First-principles data

We ran r2SCAN meta-GGA on NaAgC2N2 (R-3m) and found that its theoretical E_g is 2.80 eV.
We ran B1WC on Hf2S3Se3Ti (P3m1) and found that its theoretical E_g is 0.98 eV.
When HgSr (Pm-3m) is calculated with HSE06 hybrid DFT, the theoretical E_g is 0.00 eV.
When AgBiF2S (Cmcm) is calculated with GW (G0W0@r2SCAN), the theoretical E_g is 3.70 eV.
We ran HSE06 hybrid DFT on In2AlAs3 (C2221) and found that its theoretical E_g is 1.15 eV.
We ran TM on GeSi3W2 (Cm) and found that its theoretical E_g is 0.00 eV.
We ran PBEsol+SOC on Ag2Al8RhTi (P422) (at the lattice parameters of TiRhCu2Al8) and found that its theoretical E_g is 0.00 eV.
When BeZnSi2Sb4 (I-4) is calculated with SCAN0, the theoretical E_g is 1.77 eV.
When AuFRaSe (P4/nmm) (-0.5% (110) biaxial strain) is calculated with HSE06 hybrid DFT, the theoretical E_g is 1.07 eV.
We ran WC on CuO3Si (R-3) and found that its theoretical E_g is 0.00 eV. As measured, CuO3Si (dehydrated dioptase, R-3) has a band gap of 3.52 eV (powder, 300 K, UV-VIS reflectance).
We ran HSE06 hybrid DFT on GeRb2Se4Zn (I-42m) and found that its theoretical E_g is 2.80 eV.
We ran r2SCAN0 on O8SiTiZr2 (C222) and found that its theoretical E_g is 5.23 eV.
When O4SnZn2 (I4_1/amd) (under an applied pressure of 9 GPa) is calculated with r2SCAN+D3(BJ)-ATM, the theoretical E_g is 1.71 eV.
We ran HSE06 hybrid DFT on Mn2PtPd (P4/mmm) (remark: not the ground state) and found that its theoretical E_g is 0.00 eV.
When Ca3N6W2 (I4/mmm) is calculated with MS1, the theoretical E_g is 0.00 eV.
When O2SZr3 (P6_3/mmc) (at the lattice parameters of Zr3C2S) is calculated with revTPSS, the theoretical E_g is 0.00 eV.
We ran MVS on Li3MoO3F3 (R3) and found that its theoretical E_g is 4.60 eV.
We ran r2SCAN meta-GGA on HIRb4Te (I4mm) and found that its theoretical E_g is 2.59 eV.
We ran DFT (PBEsol) on AlBW MAB phase and found that its theoretical E_g is 0.00 eV.
When Pb3SeTe3Zn (Amm2) is calculated with r2SCAN meta-GGA, the theoretical E_g is 1.00 eV.
When Ga2TiO5 (Cmcm) is calculated with HSE06 hybrid DFT, the theoretical E_g is 4.63 eV.
When Be2HgS4Zn (R3m) is calculated with DFT-LDA, the theoretical E_g is 0.95 eV.
When Pd2Si3 (P6_3/mmc) is calculated with HSE06 hybrid DFT, the theoretical E_g is 0.00 eV.
We ran HSE06 hybrid DFT on Ag2InGaSe4 (I-4) (on the lattice of Ag2InGaS4) and found that its theoretical E_g is 1.46 eV. When unstrained AgGa0.5In0.5Se2 (alloy, I-42d) is measured, the band gap is 1.4 eV (optical transmission edge).